Computed values

crystal & space group & system & theory & remark & result & measured \\
\hline
cobalt silicide CoSi & Fm$\bar{3}$m, no. 225 & - & GGA-PBEsol & - & cell volume per atom 12.3 Å3/atom & - \\
Zn3PAs & Cmme & - & GGA-PBEsol & - & calculated E$_{gap}$ 0.00 eV & - \\
magnesium zinc selenide MgZnSe$_{2}$ & P3m1, no. 156 & biaxial ε$_{∥}$ = +0.8%, (0001) plane & GGA-PBEsol & - & ε$_{zz}$ (z normal to the (0001) plane) -0.607 % & - \\
Sr2TiSnO6 & P4/mmm & on the lattice of Ba2TiSnO6 & GGA-PBE & doubtful & reciprocal of the direction-averaged inverse hole effective mass 1.151 m0 & - \\
BaZnVO4 & I4mm & - & DFT-LDA & - & mass density 5.605 g/cm³; ⟨d$_{NN}$⟩ 2.003 Å; unit-cell edge length a 3.783 Å; cell length c 13.15 Å; average nearest-neighbor distance at the 9-coordinate Zn site 2.529 Å & - \\
ferroselite (FeSe$_{2}$) & - & under uniaxial strain of -1.5% in the [001] direction & GGA-PBE & doubtful & cell volume per atom 16.6 Å3/atom & unstrained FeSe2 (Pnnm): volume = 16.51 Å³/atom (148 K, diffraction) \\
1T-PtSe$_{2}$ & P$\bar{3}$m1, no. 164 & +0.75% [1$\bar{1}$00]/[0001] shear strain & DFT-LDA & - & near-Fermi-level density of states (DOS, window half-width ≈ 0.2 eV) 0.260 states/eV per atom & - \\
SrCaRu2O6 & Imm2 & -1% uniaxial strain along [100] & r²SCAN & - & magnetic moment per atom 0.40 μB/atom & - \\
magnesium gallium vanadium phosphide Mg$_{2}$GaVP$_{4}$ & I$\bar{4}$, no. 82 & biaxial ε$_{∥}$ = +1%, (100) plane & PET-OMAD-S (machine-learned potential) & - & cell volume per atom 22.0 Å3/atom & - \\
ReSSe & R3m, no. 160 & - & DFT-LDA & - & cell volume per atom 17.6 Å3/atom & - \\
V-W compound VW$_{3}$ & Cmmm, no. 65 & - & r²SCAN & - & lowest zone-center optical phonon frequency (negative if imaginary) 99.33 cm-1 & - \\
Pb$_{2}$GeSiO$_{8}$ & Cmm2, no. 35 & - & GGA-PBEsol & - & mass density 7.973 g/cm³; ⟨d$_{NN}$⟩ 1.893 Å; unit-cell edge length a 6.532 Å; lattice parameter b 6.558 Å; cell length c 6.254 Å; average nearest-neighbor distance at the 6-coordinate Pb site 2.151 Å & - \\
strontium hafnium titanium oxide Sr$_{2}$HfTiO$_{6}$ & P4/mmm, no. 123 & under an applied pressure of 5 GPa & GGA-PBEsol & - & cell volume per atom 12.5 Å3/atom & - \\
cadmium mercury zinc telluride Cd$_{2}$HgZn$_{3}$Te$_{6}$ & P3m1, no. 156 & P3m1 atomic arrangement with 10% mixed pairs & MACE-MPA-0 (machine-learned potential) & - & E$_{form}$ -0.43 eV per atom & - \\
rhombohedral perovskite TiHgO$_{3}$ & R$\bar{3}$c, no. 167 & under uniaxial strain of -1% in the [1$\bar{1}$00] direction & GGA-PBEsol & - & reciprocal of the direction-averaged inverse hole effective mass 3.457 m0; ΔE vs. the undeformed cell 0.862 meV atom⁻¹; axial stress under uniaxial loading (tensile positive) -2.292 GPa & - \\
R8 Ge & R$\bar{3}$, no. 148 & - & GGA-PBE & - & cell volume per atom 21.6 Å3/atom & Ge (Fd-3m): volume = 22.64 Å³/atom (298 K, diffraction) \\
SnVAs$_{2}$Cl$_{2}$ & P2/m, no. 10 & - & r²SCAN & - & near-Fermi-level density of states (DOS, window half-width ≈ 0.2 eV) 0.522 states/eV per atom; spin polarization around the Fermi energy 38.28 %; highest spin magnetic moment among all atomic sites 1.398 μB & - \\
La2Lu2N3F3 & Pm & - & HSE06@PBE & - & calculated E$_{gap}$ 2.33 eV & - \\
copper aluminum telluride CuAlTe$_{2}$ & Amm2, no. 38 & - & r²SCAN+D3(BJ)-ATM & - & near-Fermi-level density of states (DOS, window half-width ≈ 0.2 eV) 0.211 states/eV per atom; mean Fermi velocity ⟨v$_{F}$⟩ 9.192 10⁵ m/s & - \\
Ru-Fe-Pt compound RuFe$_{2}$Pt & P4/mmm, no. 123 & - & MACE-MPA-0 (machine-learned potential) & not the ground state; without LO-TO splitting & ω$_{max}$(Γ) 199 cm-1 & - \\
B$_{5}$P$_{3}$As$_{2}$ & R3m, no. 160 & biaxial ε$_{∥}$ = +1%, (0001) plane & DFT-LDA & - & reciprocal of the direction-averaged inverse hole effective mass 0.276 m0; ΔE vs. the undeformed cell 3.182 meV atom⁻¹; average in-plane stress (σ$_{xx}$ + σ$_{yy}$)/2 (tensile > 0) 4.140 GPa & - \\
zirconium niobium carbide Zr$_{2}$Nb$_{4}$C$_{3}$ & P$\bar{3}$m1, no. 164 & - & PET-OMat-S (machine-learned potential) & - & lowest zone-center optical phonon frequency (negative if imaginary) 44.46 cm-1 & - \\
vanadium silicide V$_{3}$Si & Fm$\bar{3}$m, no. 225 & - & SevenNet-l3i5 (machine-learned potential) & - & lowest zone-center optical phonon frequency (negative if imaginary) 186.3 cm-1 & - \\
gadolinium titanium nitride Gd$_{2}$TiN$_{3}$ & Immm, no. 71 & biaxial ε$_{∥}$ = -1%, (100) plane & GGA-PBEsol & - & unit-cell edge length a 3.280 Å; lattice parameter b 4.669 Å; cell length c 9.899 Å; mass density 8.858 g/cm³; ⟨d$_{NN}$⟩ 2.254 Å; d$_{min}$(Ti–first shell) 2.179 Å & - \\
magnesium zinc oxide Mg$_{3}$ZnO$_{4}$ & Cmmm, no. 65 & biaxial ε$_{∥}$ = -3%, (001) plane & PBEsol+D3(BJ) & - & ΔE vs. the undeformed cell 21.00 meV atom⁻¹; average in-plane stress (σ$_{xx}$ + σ$_{yy}$)/2 (tensile > 0) -12.41 GPa & - \\
WVGeSi$_{3}$ & Amm2, no. 38 & - & PET-OMAD-S (machine-learned potential) & - & E$_{form}$ -0.39 eV per atom & - \\
iron selenide FeSe & P6$_{3}$/mmc, no. 194 & under an applied pressure of 3 GPa & GGA-PBEsol & without LO-TO splitting & ω$_{max}$(Γ) 225 cm-1 & - \\
Pb$_{6}$S$_{3}$SeTe$_{2}$ & C2/m, no. 12 & - & r²SCAN+rVV10 & doubtful: it includes the strain energy of another functional's geometry & E$_{form}$ -0.63 eV per atom & - \\
BAl3P2As2 & P3m1 & - & GGA-PBEsol & - & average electron effective mass 0.16 m0 & - \\
GeS$_{2}$ & I$\bar{4}$2d, no. 122 & under uniaxial strain of +1% in the [110] direction & GGA-PBE & - & calculated E$_{gap}$ 2.58 eV & unstrained GeS2 (phase not stated): band gap = 3.4 eV \\
zinc-blende InP & F-43m & +2% biaxial strain in the (001) plane, other dimensions held & WC & doubtful: the gap is so narrow that the bands may be crossed or inverted & calculated E$_{gap}$ 0.03 eV & unstrained InP (F-43m): band gap = 1.35 eV (300 K) \\
tin cadmium oxide SnCd$_{3}$O$_{4}$ & P3m1, no. 156 & - & PET-OMat-S (machine-learned potential) & - & cell volume per atom 17.4 Å3/atom & - \\